tetragonal Ag1 Cu1 In4 (space group P4/mmm) by DFT (LDA) => theoretical band gap 0.00 eV
trigonal Al2 Ca1 Ge2 (space group P-3m1) by DFT (PBEsol) => theoretical band gap 0.00 eV
cubic Ga1 O6 Ru1 Sr2 (space group Fm-3m) by DFT (r2SCAN) (remark: not the ground state) => theoretical band gap 0.78 eV
TaCo2B2 (space group I4/mmm) by HSE03 => theoretical band gap 0.00 eV
MoNi5 (space group Cmmm), at 8 GPa by hybrid DFT (HSE06) => theoretical band gap 0.00 eV
monoclinic Br2 Cl4 In1 Sc1 (space group C2) by DFT (r2SCAN) => theoretical band gap 3.49 eV
hexagonal B2 Hf4 In1 P1 (space group P-6m2) by optB88-vdW => theoretical band gap 0.00 eV
trigonal ordered Mg0.75Zn0.25O (space group P3m1), uniaxially strained by -1% along [0001] by PBEsol0 => theoretical band gap 4.50 eV
Rb2Pt (space group Fm-3m), on the lattice of Cs2Pt by TASK => theoretical band gap 2.49 eV
orthorhombic Hf1 Ir1 Ni1 Pt1 (space group Pmmm) by DFT (r2SCAN) => theoretical band gap 0.00 eV
rhombohedral C1 Fe1 N2 (space group R-3m) by r²SCAN+rVV10 (remark: doubtful: the run may have ended in a false, metastable or unconverged electronic or spin state) => theoretical band gap 0.00 eV
orthorhombic Co1 Ir1 (space group Fddd) by DFT (PBEsol) (remark: doubtful: it relaxed to a cell whose proportions differ from the given one's by over 8%) => theoretical band gap 0.00 eV
monoclinic Hf1 S2 Se2 Sn1 (space group Pm) by B1WC (remark: doubtful: the step to a band edge, which was taken from another method's bands, may not hold here) => theoretical band gap 0.44 eV
orthorhombic Co1 Ge1 (space group Pnma) by hybrid DFT (HSE06) => theoretical band gap 0.00 eV [lab value: Co1 Ge1 (P213): band gap = 0 eV (metallic, no gap)]
orthorhombic Ge2 Ni1 Si1 Sr1 (space group Fmm2) by HSE12s => theoretical band gap 0.00 eV
rhombohedral Pd5 Si1 (space group R32) by hybrid DFT (HSE06) => theoretical band gap 0.00 eV
monoclinic Pt2 S2 Se4 Sn1 (space group C2/m) by rVV10 (remark: doubtful: the gap is so narrow that the bands may be crossed or inverted) => theoretical band gap 0.06 eV
CuBS2 (space group I-42d), +3% biaxial strain in the (110) plane, other dimensions held by HSE03 => theoretical band gap 2.74 eV [lab value: unstrained CuBS2 (I-42d): band gap = 3.61 eV (powder, UV-Vis diffuse reflectance)]
orthorhombic ordered CuIn0.5Ga0.5SeS (space group Fmm2), uniaxially strained by -0.75% along [010] by B1WC => theoretical band gap 1.03 eV [lab value: CuIn0.5Ga0.5SeS (alloy, I-42d): band gap = 1.56 eV (nanostructure, 295 K, optical absorption)]
monoclinic ordered Ba0.5Sr0.5Pb2As2 (space group P2/m) by optB88-vdW => theoretical band gap 0.00 eV
orthorhombic Mo2 Nb1 (space group Cmcm), P = 4 GPa by HISS+SOC => theoretical band gap 0.00 eV
tetragonal Al1 Au1 Se2 (space group P42/m), in the AgAlSe2 lattice by DFT (LDA) => theoretical band gap 2.69 eV
Y2ScInO (space group P4/mmm) by HSEsol => theoretical band gap 0.00 eV
trigonal Ca1 Cu2 Ga2 La1 (space group P-3m1), in the SrCaCu2Ga2 lattice by r²SCAN+D3(BJ)+SOC => theoretical band gap 0.00 eV
rhombohedral LaAlO3, uniaxially strained by +2.4% along [1-100] by hybrid DFT (HSE06) => theoretical band gap 4.90 eV [lab value: unstrained LaAlO3 (perovskite, R-3c): band gap = 5.6 eV]
orthorhombic ordered Al1.5Ga0.5SbBi (space group Fmm2), uniaxially strained by -2% along [010] by DFT (LDA) => theoretical band gap 0.00 eV
rhombohedral Mn3 Nb2 Si1 (space group R-3m) by DFT (LDA) => theoretical band gap 0.00 eV
tetragonal Al2 Ca1 S4 (space group P-42m) by HSE12 => theoretical band gap 3.97 eV [lab value: Al2 Ca1 S4 (Fddd): band gap = 4.63 eV (single crystal, 300 K, optical energy gap)]
trigonal Sn1 Te6 Ti2 (space group P-31m) by HSE06+D3(BJ) => theoretical band gap 0.00 eV
RbKO2 (space group C2/c) by hybrid DFT (HSE06) => theoretical band gap 3.69 eV
Al4S4TeSe (space group Cm) by HSE06+D3(BJ) => theoretical band gap 1.45 eV
rhombohedral P4 Te3 (space group R-3m) by hybrid DFT (HSE06) (remark: doubtful: it relaxed to a cell whose proportions differ from the given one's by over 8%) => theoretical band gap 0.00 eV